Computed values

SCAN run on Al1 Ge1 Te2 in R-3m, lattice parameters set to InGeTe2 values finished: calculated E_g = 0.00 eV
DFT-PBEsol run on MgAl4As4Se in R3m finished: calculated E_g = 1.30 eV
HSE12s run on P1 Si1 in R3m finished: calculated E_g = 0.76 eV [measured: P1 Si1 (Cmc21): band gap 1.71 eV]
DFT-HSE06 run on B2NP in Pmc21, -3.6% biaxial strain in the (100) plane, other dimensions held finished: calculated E_g = 1.58 eV
DFT-r2SCAN run on Ba1 F6 W1 in Fm-3m, uniaxial strain ε = +2% along [001] finished: calculated E_g = 0.00 eV
DD-PBE0 run on Bi1 K2 S1 Se3 Y1 in Pm finished: calculated E_g = 2.82 eV
OFR2 run on GaSnSb in P-3m1 finished: calculated E_g = 0.00 eV
DD-RSH-CAM run on Li1 S2 Y1 in R3m finished: calculated E_g = 3.42 eV
DFT-HSE06 run on rocksalt ZrN, +1.6% (110) biaxial strain finished: calculated E_g = 0.00 eV [measured: unstrained ZrN (Fm-3m): band gap 0 eV (a metal, no gap)]
DFT-r2SCAN run on Hg2 Mg3 S6 Zn1 in P3m1 finished: calculated E_g = 1.04 eV
DFT-HSE06 run on Cu2 Ge1 S2 Te1 in Cm finished: calculated E_g = 1.02 eV
evGW0@r2SCAN run on CsRb2Au3Bi2 in R-3m finished: calculated E_g = 1.56 eV